Formula; Space group; Case; Functional; Remark; Result; lab value
tetragonal W2Ir3Zn; No. 123; -; PET-OMat-S (machine-learned potential); -; "second-order elastic constant C44 152.3 GPa; ν (Hill average) 0.276; polycrystalline longitudinal sound velocity 4.883 km/s; shear sound speed (polycrystalline) 2.717 km/s; ΘD (elastic) 366.4 K"; -
AuAsO2; P21/m; -; GGA-PBEsol; -; "min. Au–1NN distance 2.042 Å; longest Au–neighbour distance in the first coordination sphere 2.061 Å"; -
orthorhombic zinc metatitanate (ZnTiO3); No. 36; +1.5% [010] uniaxial strain; PBEsol+U; -; calculated Eg (direct) 2.709 eV; unstrained ZnTiO3 (R-3): band gap = 3.06 eV
tetragonal ordered Zr2.5Ti0.5Si2; No. 83; -; r²SCAN; -; formation energy per atom -0.91 eV per atom; -
tetragonal Ba2SrCaCu; No. 123; using the Ba2SrCaAg cell parameters; r²SCAN; -; "mean NN distance 3.410 Å; ⟨d⟩ from the Cu site to its 6 NNs 3.188 Å"; -
cubic TiNbTa4; No. 216; -; HSE; -; formation energy per atom 0.23 eV per atom; -
cubic RhNi7; No. 225; -; GGA-PBEsol; -; "second-order elastic constant C44 150.5 GPa; highest spin magnetic moment among all atomic sites 0.788 μB; ν (Hill average) 0.296; polycrystalline longitudinal sound velocity 6.217 km/s; shear sound speed (polycrystalline) 3.346 km/s; ΘD (elastic) 501.8 K"; -
1T-TiS2; P-3m1; +1.12% shear strain between [11-20] and [1-100]; rVV10; -; "electronic density of states near the Fermi level (within about 0.2 eV) 0.146 states/eV per atom; strain energy 0.401 meV per atom; tangential stress 0.593 GPa"; -
trigonal V2PdAuS4; No. 164; -; r²SCAN; -; formation energy per atom -0.85 eV per atom; -
trigonal Hg5MnSe2Te4; No. 156; -; MACE-MPA-0 (machine-learned potential); not the ground state; formation energy per atom -0.19 eV per atom; -
triclinic ordered ZnSn0.5Si0.5AsP; No. 1; -; GGA-PBEsol; -; volume 21.7 Å3/atom; -
orthorhombic TaPt2; No. 71; -; LDA; -; lowest zone-center optical phonon frequency (negative if imaginary) 110.7 1/cm; -
trigonal ordered ScIn0.5Ga0.5O3; No. 164; -; GGA-PBEsol; -; calculated Eg (direct) 2.167 eV; -
NbIr4; I4/m; -; MS2; -; calculated bandgap energy 0.00 eV; -
tetragonal BaMgAl; No. 139; +1% [110] uniaxial strain; HSE; -; "electronic density of states near the Fermi level (within about 0.2 eV) 0.568 states/eV per atom; strain energy 0.519 meV per atom; σ_uniaxial (tensile > 0) 0.439 GPa"; -
monoclinic Cd2PCl2; No. 12; -; MACE-MPA-0 (machine-learned potential); doubtful: it relaxed to a cell whose proportions differ from the given one's by over 8%; lowest zone-center optical phonon frequency (negative if imaginary) -37.67 1/cm; -
triclinic AgMnInS3; No. 1; under biaxial strain of +1% in the (001) plane; r²SCAN; -; volume 23.8 Å3/atom; -
tetragonal MnCo2AgN; No. 123; -; r²SCAN; -; "electronic density of states near the Fermi level (within about 0.2 eV) 0.539 states/eV per atom; spin polarization near the Fermi level -63.47 %; highest spin magnetic moment among all atomic sites 3.392 μB"; -
alpha-elemental nitrogen; No. 205; P = 2 GPa; rVV10; -; calculated bandgap energy 6.65 eV; N2 (Pa-3): optical gap = 8.5 eV (film, 6 K, VUV absorption)
ScNbO4; C2/m; -; DSH; -; calculated Eg (direct) 6.763 eV; ScNbO4 (monoclinic wolframite-type, P2/c): band gap = 4.8 eV (powder, UV-vis diffuse reflectance)
rhombohedral ordered Rb0.8K0.2H; No. 166; -; LDA; doubtful; effective mass of electrons 0.41 m_0; -
Cd4SnS5; I4/mmm; -; revTPSS; doubtful: it includes the strain energy of another functional's geometry; formation energy per atom -0.51 eV per atom; -
trigonal RbPtO6Cl; No. 149; -; GGA-PBEsol; -; calculated Eg (direct) 1.727 eV; -
orthorhombic ordered PbGe0.5Sn0.5; No. 25; P = 1.5 GPa; r²SCAN; -; electronic density of states near the Fermi level (within about 0.2 eV) 0.207 states/eV per atom; -